Calculated properties

Crystal, Symmetry, System, Functional, Remark, Result, observed
MoSeS, P-3m1, +0.8% biaxial strain in the (0001) plane, r²SCAN+D3(BJ), -, average electron effective mass 0.57 m₀, -
MoO3 (molybdenum trioxide), "Cmcm, no. 63", -, rev-vdW-DF2, -, volume 12.7 A^3/atom, MoO3 (Pnma): volume 12.68 Å³/atom (diffraction)
VCd2Ge, P4/mmm, -, SevenNet-l3i5 (machine-learned potential), -, arithmetic mean of the Voigt and Reuss shear moduli 10.01 GPa; isotropic Young's modulus in the Voigt–Reuss–Hill (VRH) scheme 28.59 GPa; C11 87.92 GPa; C12 65.25 GPa; C13 54.66 GPa; C33 80.82 GPa, -
GaBP2, P-4m2, on the lattice of InBP2, MACE-MPA-0 (machine-learned potential), -, arithmetic mean of the Voigt and Reuss shear moduli 35.68 GPa; isotropic Young's modulus in the Voigt–Reuss–Hill (VRH) scheme 85.82 GPa; C11 111.3 GPa; C12 9.87 GPa; C13 27.64 GPa; C33 81.19 GPa, -
Pt2GeSi, "Pmn21, no. 31", +1% (010) biaxial strain, PBE, -, maximum distance from Ge to its first-shell neighbors 2.998 angstrom; perpendicular strain ε_⊥ along the (010) normal -1.127 %, -
Si3Sn, P-4m2, -1.6% biaxial strain in the (001) plane, MACE-MPA-0 (machine-learned potential), -, lowest q = 0 optical phonon frequency ν_opt (minus sign if imaginary) 107.1 cm⁻¹, -
ZrS2, P21/c, +0.75% uniaxial strain along [001], PBEsol, -, maximum distance from Zr to its first-shell neighbors 2.662 angstrom; mean lateral strain ε_lat -0.156 %, -
Rb2CaHfSe4, C2/m, -, PBEsol, -, minimum first-shell distance around Rb 3.339 angstrom; maximum distance from Rb to its first-shell neighbors 3.399 angstrom, -
Hf2Zr2SnS10, "P-3m1, no. 164", +0.75% (0001) biaxial strain, PET-OMAD-S+D3(BJ) (machine-learned potential), -, strain energy 1.128 meV per atom; mean in-plane stress σ_∥ (positive = tensile) 1.167 GPa, -
BaCaRu2O6, "Imm2, no. 44", -, r2SCAN, -, magnetic moment 0.40 μ_B/atom, -
Cu3In2AlO6, "C2/m, no. 12", "+2% [100] uniaxial strain, lateral dimensions fixed", optB88-vdW, -, average electron effective mass 0.42 m₀, -
La2Sc2Si3, P-6m2, at 1.5 GPa, LDA, -, computed bandgap 0.00 eV, -
HfSTe, -, "sheet, +1.2% biaxial strain in its plane", LDA+SOC, -, E_vac − E_F 4.89 eV, -
WRe2S3Se3, -, "isolated sheet, strained +1% along both in-plane axes", PBE, doubtful, VBM depth below vacuum 4.52 eV, -
Na4Fe3ZnAs4, Pmm2, +1% uniaxial strain along [100], PBE, -, volume 19.1 A^3/atom, -
HfZr3O8, Amm2, -2% biaxial strain in the (001) plane, PET-MAD-S 1.6+D3(BJ) (machine-learned potential), -, strain energy 16.72 meV per atom; mean in-plane stress σ_∥ (positive = tensile) -12.39 GPa, -
TaIrCo2, "P4/mmm, no. 123", at a pressure of 10 GPa, PBEsol, -, volume change -3.078 %, -
rhombohedral antimony selenide, -, -, PBE+D3, -, formation energy per atom -0.26 eV/atom, "Sb2Se3 (Pnma): formation enthalpy -30.5 kcal/mol (298 K, high-temperature calorimetry)"
GeSi9, "R3m, no. 160", -, PET-OMAD-S (machine-learned potential), -, volume 20.3 A^3/atom, -
In2AlP2As, "P3m1, no. 156", keeping the Ga2AlP2As lattice, GW (G0W0@PBE), -, computed min. direct gap 1.781 eV, -
SrPbZrTiO6, F-43m, +1.2% biaxial strain in the (001) plane, PET-OMat-S+D3(BJ) (machine-learned potential), -, volume 13.4 A^3/atom, -
SnNCl, P3m1, -2% uniaxial strain along [1-100], HSE06@PBE, -, computed bandgap 1.97 eV, -
Cu2CdSnO4, "P-3m1, no. 164", -, PBEsol, -, lattice parameter a 3.412 angstrom; c-axis lattice parameter 11.49 angstrom; crystallographic density D_x 6.052 g/cm³; average nearest-neighbor distance 1.900 angstrom; minimum first-shell distance around O 1.753 angstrom; maximum distance from O to its first-shell neighbors 1.851 angstrom, -
CuSn2SbBr8, "P4mm, no. 99", -, rev-vdW-DF2, -, volume 32.0 A^3/atom, -